Computed values

Crystal, Symmetry, System, Method, Remark, Result, expt.
Ti2GaC, R3m, "Si substituting for C, 1 in 7", r²SCAN+SOC, -, substitution energy 3.37 eV, -
Fe1 Ge1, "Pm-3m, No. 221", -, MACE-MPA-0 (machine-learned potential), -, isotropic aggregate V_P 5.725 km s⁻¹; polycrystalline transverse sound velocity 2.825 km s⁻¹; Debye temperature from elastic constants 415.9 K, "Fe1 Ge1 (cubic B20, P213): Debye temperature 390 K (single crystal, calorimetric, low-temperature specific heat)"
Ag3 S3 Se1 V1, "R3m, No. 160", "Mg on the Ag site, 1 out of 12", r²SCAN+rVV10, doubtful: it includes the strain energy of another functional's geometry, substitution energy -2.32 eV, -
Ag1 In4, "I4/m, No. 87", "(001)-oriented surface, thickness t = 4.9 Å", HSE06 hybrid DFT, -, calculated band gap 0.00 eV, -